Computed values

## hexagonal ScGe2Cl6F (space group P-6m2)
r²SCAN+rVV10 results
volume: 25.2 Å³ per atom

## Zr3Se4 (space group Cmmm)
DFT-r2SCAN results
volume: 22.4 Å³ per atom

## tetragonal Ta4PTe4 (space group P4/mcc)
r²SCAN+rVV10 results
volume: 29.2 Å³ per atom

## RbKNa2Br4 (space group R-3m)
r²SCAN+rVV10 results
volume: 31.1 Å³ per atom

## hexagonal BaInSn4 (space group P6/mmm)
DFT-PBEsol results
volume: 29.1 Å³ per atom

## orthorhombic CaHgSn2O6 (space group Pmn21)
DFT-r2SCAN results
volume: 12.5 Å³ per atom

## rhombohedral AlTiO3 (space group R32), spin-paired calculation
DFT-r2SCAN results
volume: 9.4 Å³ per atom

## Sr2ThSn2As4 (space group P-3m1)
r²SCAN+rVV10 results
volume: 28.3 Å³ per atom

## monoclinic Nb2PtSe6 (space group C2/m)
r²SCAN+D4 results
volume: 22.5 Å³ per atom

## tetragonal AgReO2F4 (space group P-421m)
r²SCAN+rVV10 results
volume: 14.6 Å³ per atom

## ZnAu(CN)3 (space group Aem2)
DFT-r2SCAN results
volume: 18.7 Å³ per atom

## hexagonal Sc2Mg (space group P6/mmm)
DFT-r2SCAN results
volume: 23.3 Å³ per atom

## orthorhombic Rb2CrSe2 (space group Immm)
r²SCAN+rVV10 results
volume: 30.0 Å³ per atom

## TaNbB4 (space group Cmcm)
DFT-r2SCAN results
volume: 9.2 Å³ per atom

## triclinic Sr4Re7O28Cl (space group P1)
DFT-r2SCAN results
volume: 19.6 Å³ per atom

## cubic perovskite BaNbO3 (space group Pm-3m)
r²SCANh results
volume: 13.7 Å³ per atom
measured: volume 13.18 Å³/atom (diffraction)

## BaSrPd4 (space group F-43m)
DFT-r2SCAN results
volume: 20.9 Å³ per atom

## MnBe2Al2 (space group P-1)
DFT-r2SCAN results
volume: 12.9 Å³ per atom

## tetragonal RbAg7S4 (space group P4/n)
DFT-r2SCAN results
volume: 21.5 Å³ per atom
measured: volume 21.46 Å³/atom (diffraction)

## trigonal NaLi3N (space group P-3m1)
r²SCAN+rVV10 results
volume: 14.4 Å³ per atom

## tetragonal Sc2SbO2 (space group I4/mmm)
r²SCAN+rVV10 results
volume: 16.4 Å³ per atom

## CaMg5SbAs3 (space group P3m1)
DFT-r2SCAN results
volume: 23.5 Å³ per atom

## tetragonal LiCu2VS4 (space group P-42m)
DFT-r2SCAN results
volume: 20.8 Å³ per atom

## 1T-TaS2 (space group P-3m1)
vdW-DF3-opt2 results
volume: 19.0 Å³ per atom
measured: TaS2 (Fmm2): volume 35.06 Å³/atom (diffraction)